{"compound": "SrPtCuGa2", "space_group": "P4/nmm", "system": "+0.5% equibiaxial strain in (001)", "method": "HSE06", "volume [Å³/atom]": 20}
{"compound": "Xe", "space_group": "Im-3m", "method": "r²SCAN+D3(BJ)", "volume [Å³/atom]": 63}
{"compound": "C14H24Ge2", "space_group": "C2/m", "method": "r²SCAN+D3(BJ)", "volume [Å³/atom]": 10}
{"compound": "VNb2ZrSi4", "space_group": "Pmmm", "system": "pressurized to 12 GPa", "method": "r²SCAN", "volume [Å³/atom]": 15}
{"compound": "ZnMn2TiO6", "space_group": "R3", "system": "+1.5% equibiaxial strain in (0001)", "method": "PET-OMat-S (machine-learned potential)", "volume [Å³/atom]": 11}
{"compound": "InS", "space_group": "I4/mmm", "method": "PBEsol", "volume [Å³/atom]": 22, "measured": "InS (Pnnm): volume 23.29 Å³/atom (diffraction)"}
{"compound": "C7H5IO2", "space_group": "P21", "system": "pressurized to 4.5 GPa", "method": "rVV10", "volume [Å³/atom]": 10, "measured": "C7H5IO2 (P21) at ambient pressure: volume 11.98 Å³/atom (153 K, diffraction)"}
{"compound": "wolframite InTaO4", "space_group": "P2/c", "system": "+2% equibiaxial strain in (010)", "method": "r²SCAN", "volume [Å³/atom]": 12, "measured": "unstrained InTaO4 (P2/c): volume 11.98 Å³/atom (diffraction)"}